Simulation summary

| formula | symmetry | system | theory | volume [Å³ per atom] | experiment |
|---|---|---|---|---|---|
| tetragonal titanium monosilicide | P4/mmm | - | r2SCAN | 14 | - |
| cubic Mg6TlGaN | F-43m | - | r2SCAN | 18 | - |
| orthorhombic Ca4Au4Sb3As | Imm2 | - | r2SCAN | 25 | - |
| normal spinel magnesium aluminate | - | -2.4% isotropic strain within the (111) plane | MS-B86bl | 9 | unstrained MgAl2O4 (Fd-3m): volume = 9.87 Å³/atom (diffraction) |
| orthorhombic bismuth niobate | Cmc2_1 | - | r2SCAN | 14 | BiNbO4 (P-1): volume = 13.55 Å³/atom (diffraction) |
| VPtS3Te | P3m1 | - | r2SCAN+rVV10 | 21 | - |
| orthorhombic ordered BeTe0.25Se0.75 | Amm2 | - | PET-MAD-S 1.6 (machine-learned potential) | 19 | - |
| tetragonal calcium chloride | - | - | HSE06 | 29 | CaCl2 (Pnnm): volume = 28.09 Å³/atom (diffraction) |
| rucklidgeite (PbBi2Te4) | R-3m | - | r2SCAN+rVV10 | 35 | - |
| cubic CsKSe | F-43m | - | LDA | 40 | - |
| tetragonal Zr4Ta4AgAu3 | I4mm | - | SOGGA | 19 | - |
| YSbSe4 | P-1 | at 0.5 GPa | r2SCAN+D3(BJ) | 28 | - |